Simulation summary

* tetragonal W<sub>2</sub>Nb [I4/mmm, No. 139], neutral Nb-site vacancy (V<sub>Nb</sub>), 27 atoms per supercell: PBE density of states within about 0.4 eV of the Fermi level 0.653 states/eV per atom
* cubic Laves phase V<sub>2</sub>Zr: LAK density of states within about 0.4 eV of the Fermi level 2.019 states/eV per atom
* rhombohedral Fe<sub>7</sub>Nb<sub>3</sub>Ta<sub>3</sub> [R3m, No. 160]: optB86b-vdW density of states within about 0.4 eV of the Fermi level 1.172 states/eV per atom, spin polarisation near the Fermi level -7.15 %, largest spin moment on one atom 1.221 μB
* hexagonal In<sub>9</sub>Co<sub>2</sub>K [P6/mmm, No. 191], Fe substitutional on Co (Fe<sub>Co</sub>), sublattice concentration 1/4: PBEsol (remark: doubtful) density of states within about 0.4 eV of the Fermi level 0.379 states/eV per atom
* monoclinic TaHfSe<sub>2</sub>Te<sub>2</sub> [Pm, No. 6], Br substitutional on Se (Br<sub>Se</sub>) (next to 2 Hf and 1 Ta), sublattice concentration 1/8: LDA density of states within about 0.4 eV of the Fermi level 0.421 states/eV per atom
* Heusler SnFe<sub>2</sub>Ti [Fm-3m, No. 225]: LDA density of states within about 0.4 eV of the Fermi level 0.401 states/eV per atom
* rhombohedral CrTiC<sub>2</sub> [R-3m, No. 166], W substitutional on Cr (W<sub>Cr</sub>), sublattice concentration 1/7: PBE density of states within about 0.4 eV of the Fermi level 0.510 states/eV per atom
* monoclinic ordered Hf<sub>0.5</sub>Zr<sub>0.25</sub>Ti<sub>0.25</sub>S<sub>0.5</sub>Se<sub>1.5</sub> [Cm, No. 8]: rev-vdW-DF2 density of states within about 0.4 eV of the Fermi level 0.184 states/eV per atom, energy of mixing from HfZrSSe3 and HfTiSSe3 in the C2/m structure 4.018 meV/atom
* Fe3Sn [P63/mmc]: LDA density of states within about 0.4 eV of the Fermi level 0.833 states/eV per atom, spin polarisation near the Fermi level -25.70 %, largest spin moment on one atom 2.208 μB; vs experimental value: ordered moment = 2.27 μB (single crystal, for Fe, 2 K, SQUID saturation magnetisation per Fe)
* tetragonal TiZr<sub>2</sub>N<sub>3</sub> [I4/mmm, No. 139], Hf substitutional on Zr (Hf<sub>Zr</sub>), sublattice concentration 1/10: LAK density of states within about 0.4 eV of the Fermi level 0.380 states/eV per atom
* B2 MgAu [Pm-3m], Zn substituting for Au, 1 in 16: PBE density of states within about 0.4 eV of the Fermi level 0.296 states/eV per atom
* monoclinic ordered Hf<sub>0.5</sub>Ti<sub>1.5</sub>CN [Pm, No. 6], vanadium substitutional on Ti (site 3 of 3), sublattice concentration 1/12: PBE density of states within about 0.4 eV of the Fermi level 0.335 states/eV per atom
* rhombohedral NiPd<sub>2</sub>Co [R3m, No. 160]: PBEsol density of states within about 0.4 eV of the Fermi level 1.304 states/eV per atom, spin polarisation near the Fermi level -61.15 %, largest spin moment on one atom 1.988 μB
* nickel: PBEsol density of states within about 0.4 eV of the Fermi level 1.508 states/eV per atom, spin polarisation near the Fermi level -66.47 %, shear modulus (Hill average) 110.4 GPa, Young's modulus (Hill average) 285.5 GPa, elastic constant C11 322.7 GPa, elastic constant C12 183.9 GPa; vs experimental value: shear modulus = 79.3 GPa (cold drawn), Young's modulus = 214 GPa (293 K), C11 = 261 GPa, C12 = 147.3 GPa (single crystal, 293 K, adiabatic)
* trigonal Bi<sub>2</sub>Te [P-3m1, No. 164]: RPBE (remark: doubtful) density of states within about 0.4 eV of the Fermi level 0.528 states/eV per atom
* AuCu2Sn3 [P-1]: PBE density of states within about 0.4 eV of the Fermi level 0.350 states/eV per atom
* Li2TaO2 [P-3m1]: SCAN density of states within about 0.4 eV of the Fermi level 0.155 states/eV per atom
* rhombohedral NiCoGe<sub>2</sub>Si<sub>2</sub> [R3m, No. 160]: RPBE density of states within about 0.4 eV of the Fermi level 0.300 states/eV per atom
* trigonal Ga<sub>3</sub>AsSb<sub>2</sub> [P3m1, No. 156]: PBEsol (remark: doubtful) density of states within about 0.4 eV of the Fermi level 0.048 states/eV per atom
* tetragonal MoGeSi [I4mm, No. 107], neutral Ge antisite on the Si site (Ge<sub>Si</sub>), 27 atoms per supercell: PBEsol density of states within about 0.4 eV of the Fermi level 0.184 states/eV per atom
* Hf2SiAs3 [P-4m2]: LDA density of states within about 0.4 eV of the Fermi level 0.298 states/eV per atom
* trigonal Sn<sub>3</sub>In<sub>3</sub>Au<sub>2</sub>Ni<sub>2</sub> [P3m1, No. 156]: r2SCAN density of states within about 0.4 eV of the Fermi level 0.322 states/eV per atom
* PdNiGeSi [P21]: r2SCAN density of states within about 0.4 eV of the Fermi level 0.321 states/eV per atom
* cubic Ni<sub>3</sub>CoSi<sub>8</sub> [Pm-3m, No. 221]: PW91 density of states within about 0.4 eV of the Fermi level 0.211 states/eV per atom